Computed values

ScAlN2 (P3m1), +1.5% uniaxial strain along [0001], other dimensions held
functional: DFT-PBEsol
computed band-gap energy: 3.17 eV

Zr₃SiO₈ (P2/m, no. 10), at 10 GPa
functional: PBE0@PBE
computed band-gap energy: 5.52 eV

ordered MoS₁.₅Se₀.₅, atomically thin sheet, -2.4% biaxial strain in its plane
functional: HSE06@PBE
computed band-gap energy: 2.21 eV

InGaS3 (Cm), +1.5% biaxial strain in the (010) plane, other dimensions held
functional: HSE06@PBE
computed band-gap energy: 1.71 eV
expt.: unstrained InGaS3 (P61): band gap = 2.73 eV (imaging spectroscopic ellipsometry)

ordered Sn₀.₅Ge₀.₅C₇ (P4̄m2, no. 115), -1% biaxial strain in the (001) plane
functional: DFT-r2SCAN
computed band-gap energy: 1.67 eV

Fe5Ni2 (C2/m)
functional: DFT (LDA)
computed band-gap energy: 0.00 eV

ordered Ta₃Ge₀.₅Si₀.₅ (Pm3̄, no. 200), +2% biaxial strain in the (001) plane, other dimensions held
functional: DFT (LDA)
computed band-gap energy: 0.00 eV

NaGaF₄ (R3̄m, no. 166)
functional: GW (G₀W₀@PBE)
computed band-gap energy: 8.22 eV

AlBNAs (R3m, no. 160), -1.5% biaxial strain in the (10-10) plane
functional: DFT-PBEsol
computed band-gap energy: 0.00 eV

BaRh₂B₂ (I4/mmm, no. 139)
functional: DFT-PBE
computed band-gap energy: 0.00 eV

MgCdZn₂O₄ (Pm, no. 6)
functional: DFT-PBE
computed band-gap energy: 0.78 eV

SiO₂ (C2, no. 5), +0.75% biaxial strain in the (001) plane
functional: HSE06@PBE
computed band-gap energy: 7.42 eV
expt.: unstrained SiO2 (amorphous, fused silica): band gap = 9.0 eV (298 K)

Y₂O₃ (P6/mmm, no. 191), started as P-62m
functional: HSE06@PBE
computed band-gap energy: 3.60 eV
expt.: Y2O3 (Ia-3): band gap = 5.6 eV (approximate)

C₃Si (P3m1, no. 156)
functional: PBE0
computed band-gap energy: 2.88 eV

Ba₂ZrTiO₆ (P4/mmm, no. 123), +0.75% shear strain between [001] and [100]
functional: DFT-PBE
computed band-gap energy: 2.21 eV
expt.: unstrained Ba2ZrTiO6 (alloy, Pm-3m): band gap = 3.3 eV (diffuse reflectance)

CoNi3GeSi3 (Pm), +1% biaxial strain in the (010) plane
functional: r²SCAN+rVV10
computed band-gap energy: 0.00 eV